DFT results

Experiment gives Zr2Ba3S7 (P42/mnm) a band gap of 1.28 eV (single crystal, 295 K, photoluminescence peak). With PBE+SOC, we obtain for Ruddlesden-Popper Zr2Ba3S7 (space group I4/mmm) a theoretical band gap of 0.4 eV. Experimentally, CaS (Fm-3m) has a highest zone-centre phonon of 232 cm⁻¹ (infrared spectroscopy). Calculations on rock salt CaS with PBE (remark: without LO-TO splitting) yield a top zone-centre optical mode of 216 cm⁻¹. With PBE, we obtain for Ag3Ni2Sr (space group P6/mmm) (under biaxial strain of +1% in the (0001) plane) (remark: doubtful) an average DOS within approximately ±0.2 eV of the Fermi level of 0.560 states/eV per atom. With PBEsol, we obtain for NiRhCo2 (space group P3m1) (on the lattice of RuRhCo2) a magnetic moment per atom of 1.2 μB/atom. Calculations on monoclinic Nb6C5 ((001) biaxial strain, ε_∥ = +2.4%, ε_⊥ = 0) with optB88-vdW yield an average DOS within approximately ±0.4 eV of the Fermi level of 0.361 states/eV per atom. Calculations on LiAg3Rh2O6 (space group C2/m) (+3% uniaxial strain along [001]) with MACE-MPA-0 (machine-learned potential) yield a volume of 13 Å³/atom. Calculations on a two-dimensional crystal of Ga2SeTe2 (keeping the Sc2SeTe2 lattice) with revPBE yield an average DOS within approximately ±0.2 eV of the Fermi level of 0.487 states/eV per atom. With PET-MAD-S 1.6 (machine-learned potential), we obtain for AgK2I3 (space group P-3m1) a lowest Γ-point phonon frequency excluding acoustic modes (imaginary reported as negative) of 28.26 cm⁻¹. With PET-OMat-S (machine-learned potential), we obtain for HgMg2STe2 (space group P3m1) a bulk modulus K of 38 GPa. With PBEsol, we obtain for a two-dimensional crystal of TaHfSSe3 (strained +0.8% along both in-plane axes) an average nearest-neighbor distance ⟨d_NN⟩ of 2.540 Å, a z_max − z_min of the atomic positions of 3.241 Å, a minimum first-shell distance around S of 2.463 Å and a largest S–ligand distance in the first coordination shell of 2.514 Å. With GFN1-xTB (tight binding), we obtain for TiWS3Se (space group P3m1) a volume of 17 Å³/atom. With PET-OMat-S (machine-learned potential), we obtain for NbTaN2 (space group Pmm2) a formation energy of -1.2 eV/atom. Calculations on InBAsSb (space group Pmm2) (pressurized to 3 GPa) with PBEsol yield a theoretical band gap of 0.0 eV. With r2SCAN, we obtain for B2 AgSc (space group Pm-3m) a stiffness matrix element C44 of 47.94 GPa, a Voigt-Reuss-Hill Poisson ratio ν_VRH of 0.336, a polycrystalline longitudinal elastic wave velocity v_l of 4.582 km s⁻¹, a transverse wave speed c_T in a polycrystalline solid of 2.278 km s⁻¹ and an elastic Debye temperature θ_D of 280.6 K. With r2SCAN, we obtain for In4GaAlAs6 (space group Cm) (at 3 GPa) a volume of 25 Å³/atom. With PBEsol, we obtain for a two-dimensional crystal of SbNbC2 (uniaxial strain of -1.2% in the sheet plane, transverse to the shortest primitive vector) a theoretical band gap of 0.7 eV. Calculations on Ba2LaAg5Te6 (space group C2/m) with MS2 yield a m_e* of 0.53 m_e. With PBE, we obtain for CuGaAsBr (space group I212121) (-1.5% uniaxial strain along [100]) (remark: doubtful: the gap is so narrow that the bands may be crossed or inverted) a theoretical band gap of 0.0 eV. With vdW-DF2, we obtain for CuAu-ordered InGaSb2 (space group P-4m2) a lowest Γ-point phonon frequency excluding acoustic modes (imaginary reported as negative) of 38.69 cm⁻¹. Calculations on Nb2CGe MAX phase with PBEsol (remark: without LO-TO splitting) yield a top zone-centre optical mode of 634 cm⁻¹. Calculations on PtSi (space group F-43m) with PET-OMat-S (machine-learned potential) yield an isotropic shear modulus μ (Hill approximation) of 2.85 GPa, a Young's modulus (Voigt–Reuss–Hill average) of 8.50 GPa and an energy relative to the Pnma phase of 248.7 meV atom⁻¹. With rev-vdW-DF2, we obtain for SnPbCl4 (space group R-3m) a m_e* of 0.67 m_e. With PBE, we obtain for Zr2GeSi3 (space group C2/m) a unit-cell parameter a of 14.88 Å, a lattice constant b of 3.732 Å, a c of 7.434 Å, a density of 5.459 g/cm3, an average nearest-neighbor distance ⟨d_NN⟩ of 2.586 Å and a cell angle beta (conventional cell) of 90.01 deg. In experiments on unstrained GeO2 (rutile-type, P42/mnm), the highest zone-centre phonon is 873 cm⁻¹ (300 K, micro-Raman spectroscopy). Calculations on rutile GeO2 (shear strain of +2.25% between the [100] and [001] directions) with PET-MAD-S 1.6 (machine-learned potential) (remark: without LO-TO splitting) yield a top zone-centre optical mode of 843 cm⁻¹. Calculations on hexagonal diamond Sn (space group P6_3/mmc) (under biaxial strain of -3% in the (11-20) plane) with PBEsol yield a lowest Γ-point phonon frequency excluding acoustic modes (imaginary reported as negative) of 13.72 cm⁻¹. Calculations on Y2HfNb (space group Pmm2) with PET-MAD-S 1.6 (machine-learned potential) yield a formation energy of 0.3 eV/atom. Calculations on sinoite (Si2N2O) (under biaxial strain of -0.8% in the (001) plane) with PBEsol+D3(BJ) yield a m_e* of 0.46 m_e. With PBE+D3(BJ), we obtain for YCuTe2 (space group P-4m2) (keeping the CuBiTe2 lattice) an average nearest-neighbor distance ⟨d_NN⟩ of 2.863 Å and an average Y-site bond length (4 nearest neighbors) of 2.863 Å. When unstrained Si3N4 (amorphous) is measured, the band gap is 5.0 eV (stoichiometric). With GFN1-xTB (tight binding), we obtain for beta-Si3N4 ((10-10) biaxial strain, ε_∥ = -2.25%, ε_⊥ = 0) a theoretical band gap of 5.0 eV. With PBEsol, we obtain for Sn3PtS7Se (space group R3m) (+1% uniaxial strain along [0001], other dimensions held) (remark: doubtful) a mean electronic dielectric constant ε_∞ of 8.243 and an orientationally averaged refractive index in the long-wavelength limit of 2.871. With PET-OMat-S (machine-learned potential), we obtain for Al2AsBi (space group P3m1) (keeping the Al2AsSb lattice) a bulk modulus K of 63 GPa. Calculations on NiFeB (space group Fmmm) (under biaxial strain of -2% in the (010) plane) with PBE yield a unit-cell parameter a of 4.128 Å, a lattice constant b of 7.163 Å, a c of 7.089 Å, a density of 7.943 g/cm3, an average nearest-neighbor distance ⟨d_NN⟩ of 2.117 Å and a minimum first-shell distance around Ni of 2.148 Å.